- MgZnO2 (P4/mmm), -4.5% uniaxial strain along [100]: HSE06@PBE computed E_g 3.60 eV; vs experiment: MgZnO2 (alloy, P63mc): band gap = 4.5 eV (film)
- Zn3SiO5 (P4/nmm), -0.5% (001) biaxial strain: PBE0@PBE computed E_g 4.22 eV
- tausonite (STO), under uniaxial strain of +2% in the [110] direction: HSEsol computed E_g 3.17 eV; vs experiment: unstrained SrTiO3 (Pm-3m): band gap = 3.2 eV (298 K)
- zinc-blende ScN (F-43m): GGA-PBEsol computed E_g 2.37 eV; vs experiment: ScN (Fm-3m): band gap = 0.9 eV